DFT results

K₂HgSnTe₄ (space group No. 121) by DFT-HSE06 -> theoretical lowest direct bandgap 1.36 eV, theoretical SOC-corrected band gap 0.93 eV
La₃AlO₆ (space group No. 36) by DFT-HSE06 -> theoretical lowest direct bandgap 5.85 eV, theoretical SOC-corrected band gap 5.79 eV
ordoñezite (ZnSb₂O₆) by DFT-HSE06 -> theoretical lowest direct bandgap 2.77 eV, theoretical SOC-corrected band gap 2.77 eV; vs experiment: band gap = 3.31 eV (single crystal, 295 K, UV-vis absorption edge), band gap = 3.35 eV (powder, UV-vis diffuse reflectance)
Ba₂P₂S₅ (space group No. 29) by DFT-HSE06 -> theoretical lowest direct bandgap 2.35 eV, theoretical SOC-corrected band gap 2.33 eV
Ca₂MoO₅ (space group No. 5) by DFT-HSE06 -> theoretical lowest direct bandgap 4.49 eV, theoretical SOC-corrected band gap 4.36 eV
Y₂O₂(O₂) (space group No. 12) by DFT-HSE06 -> theoretical lowest direct bandgap 5.90 eV, theoretical SOC-corrected band gap 5.74 eV
Ca₆Si₂O (space group No. 14) by DFT-HSE06 -> theoretical lowest direct bandgap 1.20 eV
CdIn4As4S (space group R3m) by DFT-HSE06 -> theoretical lowest direct bandgap 0.48 eV, theoretical SOC-corrected band gap 0.35 eV
ScAlO₃ perovskite by PBE0 -> theoretical lowest direct bandgap 7.54 eV, crystal density 4.31 g/cm³, decomposition energy (negative if stable) 25 meV per atom; vs experiment: density = 4.28 g/cm³ (perovskite)
layered perovskite K₂SrTa₂O₇ by DFT-HSE06 -> theoretical lowest direct bandgap 4.09 eV, theoretical SOC-corrected band gap 3.60 eV; vs experiment: optical gap = 3.8 eV (roughly, at an unstated temperature, by diffuse reflectance, on a powder)
Na4AlTiSi2O8(PO4) (space group Cc) by DFT-r2SCAN -> theoretical lowest direct bandgap 3.18 eV
perovskite YRuO₃ by DFT-HSE06 -> theoretical lowest direct bandgap 1.84 eV, crystal density 6.96 g/cm³, decomposition energy (negative if stable) 42 meV per atom; vs experiment: band gap = 0.07 eV (temperature dependence of resistivity)
Ag₂GeS₃ (space group No. 19) by DFT-HSE06 -> theoretical lowest direct bandgap 2.17 eV, theoretical SOC-corrected band gap 2.03 eV; vs experiment: Ag2GeS3 (Cmc21): smallest direct gap = 2.13 eV (powder, UV-vis diffuse reflectance), band gap = 1.98 eV (optical absorption edge)
scheelite-type HfGeO₄ by DFT-HSE06 -> theoretical lowest direct bandgap 6.37 eV, theoretical SOC-corrected band gap 6.20 eV
KSnO₂ (space group No. 2) by DFT-HSE06 -> theoretical lowest direct bandgap 3.84 eV, theoretical SOC-corrected band gap 3.63 eV
CaFeP₂O₇ (space group No. 2) by r²SCAN+U -> theoretical lowest direct bandgap 3.52 eV
GaSiO3 (space group I41/a) by DFT-HSE06 -> theoretical lowest direct bandgap 4.46 eV, theoretical SOC-corrected band gap 4.44 eV
Na₂GeSe₃ (space group No. 14) by DFT-HSE06 -> theoretical lowest direct bandgap 2.68 eV, theoretical SOC-corrected band gap 2.62 eV; vs experiment: band gap = 2.6 eV (absorption edge in optical transmission)
Na₂BaSi₄ (space group No. 46) by DFT-HSE06 -> theoretical lowest direct bandgap 1.69 eV
AgIn3Sb2Te2 (space group Fmm2) by HSE06+D3 -> theoretical lowest direct bandgap 0.64 eV, theoretical SOC-corrected band gap 0.44 eV, crystal density 5.98 g/cm³, decomposition energy (negative if stable) 52 meV per atom
CoAs₂O₆ (space group No. 162) by DFT-HSE06 -> theoretical lowest direct bandgap 4.03 eV
CdSb-type ZnAs by DFT-HSE06 -> theoretical lowest direct bandgap 1.39 eV, theoretical SOC-corrected band gap 0.90 eV; vs experiment: band gap = 0.9 eV (diffuse reflectance)
Pb₂TiO₄ (space group No. 62) by r²SCANh -> theoretical lowest direct bandgap 3.95 eV, theoretical SOC-corrected band gap 3.22 eV, crystal density 7.06 g/cm³, decomposition energy (negative if stable) 114 meV per atom
Mg₂SeS (space group No. 166) by DFT-HSE06 -> theoretical lowest direct bandgap 3.72 eV, theoretical SOC-corrected band gap 2.75 eV, crystal density 3.50 g/cm³, decomposition energy (negative if stable) 21 meV per atom
CdZnS₂ (space group No. 115) by DFT-HSE06 -> theoretical lowest direct bandgap 2.59 eV, theoretical SOC-corrected band gap 2.56 eV
Ca₃Ta₂O₈ (space group No. 88) by DFT-HSE06 -> theoretical lowest direct bandgap 5.89 eV, theoretical SOC-corrected band gap 5.86 eV, crystal density 5.91 g/cm³, decomposition energy (negative if stable) 19 meV per atom
CaLaGaMoO₆ (space group No. 7) by r²SCAN+U -> theoretical lowest direct bandgap 1.42 eV, theoretical SOC-corrected band gap 1.33 eV
CrN₂ (space group No. 194) by r²SCANh -> theoretical lowest direct bandgap 1.02 eV, crystal density 5.78 g/cm³, decomposition energy (negative if stable) 457 meV per atom
In₂SeS₂ (space group No. 141) by DFT-HSE06 -> theoretical lowest direct bandgap 1.42 eV, theoretical SOC-corrected band gap 1.28 eV
In₂TeS₄ (space group No. 52) by r²SCAN+rVV10 -> theoretical lowest direct bandgap 1.41 eV
AgSbS (space group No. 62) by DFT-HSE06 -> theoretical lowest direct bandgap 0.86 eV
GeS₂ (space group No. 137) by DFT-HSE06 -> theoretical lowest direct bandgap 2.44 eV, theoretical SOC-corrected band gap 2.26 eV; vs experiment: GeS2 (phase not stated): band gap = 3.4 eV